- rhombohedral nickel monoselenide: PBEsol density of states within about 0.4 eV of the Fermi level 0.548 states/eV per atom
- LiAg2Ge (Fm-3m): WC density of states within about 0.4 eV of the Fermi level 0.239 states/eV per atom
- ordered Mo0.5W0.5N (P3m1), 2/2 superlattice: PBEsol density of states within about 0.4 eV of the Fermi level 0.369 states/eV per atom
- Co2NiPtSi4 (Pmm2), 2/2 superlattice: PBEsol density of states within about 0.4 eV of the Fermi level 0.425 states/eV per atom, spin polarisation near the Fermi level -20.76 %, largest spin moment on one atom 0.303 μB
- MnAs (manganese monoarsenide) (Pnma): PBEsol density of states within about 0.4 eV of the Fermi level 0.645 states/eV per atom, spin polarisation near the Fermi level -41.89 %, largest spin moment on one atom 1.706 μB [experimental value: MnAs (P63/mmc): ordered moment = 3.3 μB (for Mn, 4 K, neutron diffraction)]
- ordered PdNiSe0.5S0.5Te (P3m1), 2/2 superlattice: PBE+D2 density of states within about 0.4 eV of the Fermi level 0.612 states/eV per atom
- K2TlInO2Se2 (Pmm2), 2/2 superlattice: PBE+D3(BJ) density of states within about 0.4 eV of the Fermi level 0.203 states/eV per atom
- ordered Ta0.5Nb0.5As0.25P0.75 (Pm), 2/2 superlattice: PBEsol density of states within about 0.4 eV of the Fermi level 0.237 states/eV per atom
- Ir (iridium): r2SCAN density of states within about 0.4 eV of the Fermi level 0.918 states/eV per atom
- Mn6ZnHgCN (P4mm), 1/1 superlattice: PBE density of states within about 0.4 eV of the Fermi level 0.726 states/eV per atom, spin polarisation near the Fermi level -11.36 %
- CuRuRhNiAl4 (Pmm2), 1/1 superlattice: PBEsol density of states within about 0.4 eV of the Fermi level 0.426 states/eV per atom
- Rh (Fm-3m): AM05 density of states within about 0.4 eV of the Fermi level 1.334 states/eV per atom
- Ti2CuRuNi2Al2 (P4mm), 1/1 superlattice: LDA density of states within about 0.4 eV of the Fermi level 0.658 states/eV per atom, largest spin moment on one atom 0.000 μB
- rock salt chromium(III) nitride: vdW-DF-C09 (remark: not the ground state) density of states within about 0.4 eV of the Fermi level 0.996 states/eV per atom, spin polarisation near the Fermi level 49.28 %, largest spin moment on one atom 1.843 μB [experimental value: ordered moment = 2.4 μB (for Cr, in the orthorhombic phase below the Néel point, by neutron diffraction)]
- ordered PbGe0.5Sn0.5 (P-4m2): revTPSS density of states within about 0.4 eV of the Fermi level 0.220 states/eV per atom
- rock salt hafnium(III) nitride: vdW-DF-cx density of states within about 0.4 eV of the Fermi level 0.296 states/eV per atom
- ThCr2Si2-type SrCo2P2: PBE density of states within about 0.4 eV of the Fermi level 0.690 states/eV per atom, spin polarisation near the Fermi level 17.85 %, largest spin moment on one atom 0.394 μB
- Zr3CN (R32): PBE density of states within about 0.4 eV of the Fermi level 0.609 states/eV per atom
- FeCo2Ni (P4/mmm): r2SCAN density of states within about 0.4 eV of the Fermi level 0.690 states/eV per atom, spin polarisation near the Fermi level -65.95 %, largest spin moment on one atom 3.070 μB
- AgAu (P4/mmm), 1 + 1 superlattice: r2SCAN+D3(BJ) (remark: doubtful: the k-mesh, or the interpolation on it, may be too coarse) density of states within about 0.4 eV of the Fermi level 0.255 states/eV per atom
- HfZrTaNbS8 (Pm), 2 + 2 superlattice: PBE+D3(BJ) density of states within about 0.4 eV of the Fermi level 0.368 states/eV per atom
- Sc2ZrAs2SeS (Pmmm), 1/1 superlattice: r2SCAN density of states within about 0.4 eV of the Fermi level 0.329 states/eV per atom
- ZrSnSe2S2 (Pm), 1/1 superlattice: PBE+D3(BJ) density of states within about 0.4 eV of the Fermi level 0.181 states/eV per atom
- ordered PdGe0.5Si0.5 (Pmn2_1): PBEsol density of states within about 0.4 eV of the Fermi level 0.294 states/eV per atom
- ordered Mo0.5W0.5B2 (P-3m1), 4/4 superlattice: r2SCAN density of states within about 0.4 eV of the Fermi level 0.272 states/eV per atom
- ordered W0.25Mo0.75 (P4/mmm): LDA density of states within about 0.4 eV of the Fermi level 0.606 states/eV per atom
- Li2Mg2BiAs (Pmm2), 3/3 superlattice: PBEsol density of states within about 0.4 eV of the Fermi level 0.137 states/eV per atom
- Fe2MnCoB4 (Pm), 1/1 superlattice: RPBE density of states within about 0.4 eV of the Fermi level 0.668 states/eV per atom, spin polarisation near the Fermi level -51.06 %, largest spin moment on one atom 1.539 μB
- Nb6IrAu (P-4m2), 2 + 2 superlattice: LDA density of states within about 0.4 eV of the Fermi level 0.933 states/eV per atom
- Be2YNbGe2 (P-3m1): optB88-vdW density of states within about 0.4 eV of the Fermi level 0.251 states/eV per atom
- WTiO4 (Cmmm): PBEsol density of states within about 0.4 eV of the Fermi level 0.567 states/eV per atom
- Zr2CN (C2/m): r2SCAN density of states within about 0.4 eV of the Fermi level 0.242 states/eV per atom